PBEsol run on Rb₂TiBrCl₅ [No. 107], +1.5% uniaxial strain parallel to [110] finished: volume = 27.9 Å³/atom
PET-MAD-S 1.6 (machine-learned potential) run on Hf₂Rh₃ [No. 139] finished: volume = 16.6 Å³/atom
r2SCAN+D3(BJ) run on NS₂ [No. 2], under an applied pressure of 4.5 GPa finished: volume = 15.4 Å³/atom
r2SCAN run on Cd₇S₅SeTe [No. 160], under an applied pressure of 4.5 GPa finished: volume = 20.7 Å³/atom
rev-vdW-DF2 run on Hf₃ZrSe₃Te₅ [No. 156] finished: volume = 28.0 Å³/atom
r2SCAN run on SrLaVO₄ [No. 107] finished: volume = 13.4 Å³/atom
r2SCAN run on MgAu2Ga [Fm-3m], +1.6% biaxial strain in the (001) plane finished: volume = 16.9 Å³/atom; vs lab value: unstrained MgAu2Ga (P63/mmc): volume 17.91 Å³/atom (297 K, diffraction)
PET-OMat-S (machine-learned potential) run on LiHf₂Cl₆ [No. 162], under an applied pressure of 2 GPa finished: volume = 20.9 Å³/atom
PBEsol run on Zr₃InN₂ [No. 194], under an applied pressure of 8 GPa finished: volume = 14.6 Å³/atom
Stillinger-Weber (force field) run on Zn2SSe [Cm], Cm order with 44% unlike pairs finished: volume = 21.4 Å³/atom
r2SCAN run on W₂Mo₂CrN₅ [No. 156], under an applied pressure of 10 GPa finished: volume = 9.6 Å³/atom
SevenNet-0+D3(BJ) (machine-learned potential) run on NaBaTiBiO₆ [No. 216], +1% (001) biaxial strain finished: volume = 13.8 Å³/atom